{"compound": "Mg-Zn-Ga compound Mg5ZnGa6", "space_group": "Immm, No. 71", "method": "PBEsol", "electronic DOS in a window of about ±0.4 eV centered on the Fermi energy [states/eV per atom]": 0.345}
{"compound": "Nb-Ru-Au compound Nb6RuAu", "space_group": "Pm-3, No. 200", "system": "Co-on-Ru substitution, 1 out of 4", "method": "r2SCAN", "electronic DOS in a window of about ±0.4 eV centered on the Fermi energy [states/eV per atom]": 0.842}
{"compound": "L12 VPd3", "system": "Rh-on-vanadium substitution, 1 out of 8", "method": "PBEsol", "electronic DOS in a window of about ±0.4 eV centered on the Fermi energy [states/eV per atom]": 1.106, "spin polarisation of the electronic states near the Fermi level [%]": 42.59, "maximum local spin moment [μ_B]": 1.313}
{"compound": "magnesium scandium niobium nitride (MgScNb2N4)", "space_group": "P2/m, No. 10", "method": "HSE06", "electronic DOS in a window of about ±0.4 eV centered on the Fermi energy [states/eV per atom]": 0.286}
{"compound": "Pt2Ag", "space_group": "I4/mmm", "system": "Pd substituting for Pt, 1 in 18", "method": "r2SCAN", "electronic DOS in a window of about ±0.4 eV centered on the Fermi energy [states/eV per atom]": 0.995}
{"compound": "La-Ga-Al compound La2GaAl7", "space_group": "P-4m2, No. 115", "system": "Tl-on-Al substitution (site 3 of 5), x_Tl = 14.3%", "method": "WC", "electronic DOS in a window of about ±0.4 eV centered on the Fermi energy [states/eV per atom]": 0.530}
{"compound": "vanadium titanium tantalum carbide (VTiTaC3)", "space_group": "P3m1, No. 156", "system": "neutral vacant Ti site, periodic cell with 24 atoms", "method": "HSE06", "electronic DOS in a window of about ±0.4 eV centered on the Fermi energy [states/eV per atom]": 0.250}
{"compound": "Cs2HgF5", "space_group": "P4/mmm", "system": "neutral F vacancy (6-fold site), 32-atom cell", "method": "r2SCAN", "electronic DOS in a window of about ±0.4 eV centered on the Fermi energy [states/eV per atom]": 0.400}
{"compound": "niobium silicide (Nb6Si5)", "space_group": "C2/c, No. 15", "system": "Zr-on-Nb substitution (8-fold site), 1 out of 24", "method": "HSE06", "electronic DOS in a window of about ±0.4 eV centered on the Fermi energy [states/eV per atom]": 0.400}
{"compound": "BaAg3Te3", "space_group": "R-3", "method": "r2SCAN", "electronic DOS in a window of about ±0.4 eV centered on the Fermi energy [states/eV per atom]": 0.595}
{"compound": "Ge2SnTe4", "space_group": "P-1, No. 2", "method": "LDA", "electronic DOS in a window of about ±0.4 eV centered on the Fermi energy [states/eV per atom]": 0.400}
{"compound": "tetragonal perovskite monostrontium ruthenate", "space_group": "I4/mcm, No. 140", "method": "BEEF-vdW", "electronic DOS in a window of about ±0.4 eV centered on the Fermi energy [states/eV per atom]": 0.450, "spin polarisation of the electronic states near the Fermi level [%]": -27.92, "maximum local spin moment [μ_B]": 1.343, "lab value": "SrRuO3 (Pnma): ordered moment 1.4 μB (for Ru, at a low temperature, by neutron diffraction, on a powder)"}
{"compound": "nickel molybdenum germanide (Ni2MoGe3)", "space_group": "Pmc21, No. 26", "system": "Bi-on-Ge substitution (next to 4 Mo and 2 Ni), 1 out of 12", "method": "HSE06", "electronic DOS in a window of about ±0.4 eV centered on the Fermi energy [states/eV per atom]": 0.227}
{"compound": "europium platinum germanide (EuPtGe)", "space_group": "P213, No. 198", "method": "r2SCAN", "electronic DOS in a window of about ±0.4 eV centered on the Fermi energy [states/eV per atom]": 2.298, "spin polarisation of the electronic states near the Fermi level [%]": 90.00, "maximum local spin moment [μ_B]": 6.868}
{"compound": "Fe6Co3PtNi2", "space_group": "P4/mmm", "system": "Pd substituting for Ni, 12.5% Pd", "method": "r2SCAN", "electronic DOS in a window of about ±0.4 eV centered on the Fermi energy [states/eV per atom]": 0.649, "spin polarisation of the electronic states near the Fermi level [%]": -56.23, "total spin moment per cell [μ_B]": 98.28, "maximum local spin moment [μ_B]": 3.052}
{"compound": "molybdenum copper telluride (MoCu3Te4)", "space_group": "P-43m, No. 215", "system": "I-on-Te substitution, 1 out of 16", "method": "HSE06", "electronic DOS in a window of about ±0.4 eV centered on the Fermi energy [states/eV per atom]": 0.524}
{"compound": "Fe-Pt-Cu compound Fe3Pt4Cu", "space_group": "P4/mmm, No. 123", "method": "LDA", "electronic DOS in a window of about ±0.4 eV centered on the Fermi energy [states/eV per atom]": 0.893, "spin polarisation of the electronic states near the Fermi level [%]": -11.11, "maximum local spin moment [μ_B]": 2.731}
{"compound": "Ge9Si2C", "space_group": "P3m1, No. 156", "system": "Bi-on-Si substitution (site 2 of 2), 1 out of 6", "method": "GFN1-xTB (tight binding)", "electronic DOS in a window of about ±0.4 eV centered on the Fermi energy [states/eV per atom]": 0.174}
{"compound": "NpCo2Si2", "space_group": "I4/mmm", "method": "LDA", "remark": "not the ground state", "electronic DOS in a window of about ±0.4 eV centered on the Fermi energy [states/eV per atom]": 2.594, "spin polarisation of the electronic states near the Fermi level [%]": 0.53, "maximum local spin moment [μ_B]": 0.140}
{"compound": "UB2C", "space_group": "R-3m, No. 166", "system": "S-on-C substitution, 1 out of 6", "method": "PBEsol", "electronic DOS in a window of about ±0.4 eV centered on the Fermi energy [states/eV per atom]": 1.023, "spin polarisation of the electronic states near the Fermi level [%]": 26.26, "total spin moment per cell [μ_B]": 7.731, "maximum local spin moment [μ_B]": 1.240}
{"compound": "Sr-Pt-Sn compound Sr2Pt2Sn", "space_group": "P-1, No. 2", "system": "Zr-on-Sr substitution, 1 out of 12", "method": "r2SCAN+D3(BJ)+SOC", "electronic DOS in a window of about ±0.4 eV centered on the Fermi energy [states/eV per atom]": 0.503}
{"compound": "Pt-Al compound Pt3Al", "space_group": "P4/mbm, No. 127", "system": "Ru-on-Pt substitution (site 1 of 3), 1 out of 24", "method": "rev-vdW-DF2", "electronic DOS in a window of about ±0.4 eV centered on the Fermi energy [states/eV per atom]": 0.624}
{"compound": "Co-Pd compound Co6Pd", "space_group": "R-3m, No. 166", "system": "Ni-on-Co substitution (site 1 of 3), x_Ni = 4.17%", "method": "optPBE-vdW", "electronic DOS in a window of about ±0.4 eV centered on the Fermi energy [states/eV per atom]": 1.130, "spin polarisation of the electronic states near the Fermi level [%]": -68.20, "total spin moment per cell [μ_B]": 40.17, "maximum local spin moment [μ_B]": 1.741}
{"compound": "strontium rhodium gold nitride (Sr2RhAuN)", "space_group": "P4/mmm, No. 123", "method": "HSE06", "electronic DOS in a window of about ±0.4 eV centered on the Fermi energy [states/eV per atom]": 0.332, "modulus of rigidity (Hill average) [GPa]": 37.48, "VRH-averaged elastic modulus E [GPa]": 95.77, "elastic tensor component C11 [GPa]": 109.8, "elastic tensor component C12 [GPa]": 26.32, "elastic tensor component C13 [GPa]": 34.84}
{"compound": "Hf3Ta2NbN6", "space_group": "P3m1", "system": "neutral Nb vacancy, 48-atom cell", "method": "HISS", "electronic DOS in a window of about ±0.4 eV centered on the Fermi energy [states/eV per atom]": 0.172}
{"compound": "Nb-Ir compound NbIr", "space_group": "P4/mmm, No. 123", "system": "Rh-on-Nb substitution, x_Rh = 25%", "method": "r2SCAN+SOC", "electronic DOS in a window of about ±0.4 eV centered on the Fermi energy [states/eV per atom]": 0.553}
{"compound": "Ta-Co-Sn compound Ta6CoSn2", "space_group": "P31m, No. 157", "system": "Bi-on-Sn substitution, 1 out of 6", "method": "r2SCAN", "electronic DOS in a window of about ±0.4 eV centered on the Fermi energy [states/eV per atom]": 0.592}
{"compound": "Ti-Ag compound Ti2Ag", "space_group": "I4/mmm, No. 139", "method": "r2SCAN", "electronic DOS in a window of about ±0.4 eV centered on the Fermi energy [states/eV per atom]": 0.727}
{"compound": "Sc-Cu-Zn-Al compound ScCuZnAl", "space_group": "F-43m, No. 216", "system": "neutral antisite Sc on the Zn sublattice, periodic cell with 32 atoms", "method": "AM05", "electronic DOS in a window of about ±0.4 eV centered on the Fermi energy [states/eV per atom]": 0.399}
{"compound": "Sc10TaGe5", "space_group": "C2/m", "system": "close pair", "method": "PBEsol", "electronic DOS in a window of about ±0.4 eV centered on the Fermi energy [states/eV per atom]": 0.836, "pair binding energy (negative = bound) [eV]": -0.238}
{"compound": "gold copper gallium sulfide (AuCu2GaS4)", "space_group": "I-42m, No. 121", "method": "r2SCAN", "electronic DOS in a window of about ±0.4 eV centered on the Fermi energy [states/eV per atom]": 0.577}
{"compound": "calcium bismuth arsenide (Ca2BiAs)", "space_group": "P4/mmm, No. 123", "method": "r2SCAN+rVV10", "electronic DOS in a window of about ±0.4 eV centered on the Fermi energy [states/eV per atom]": 0.390}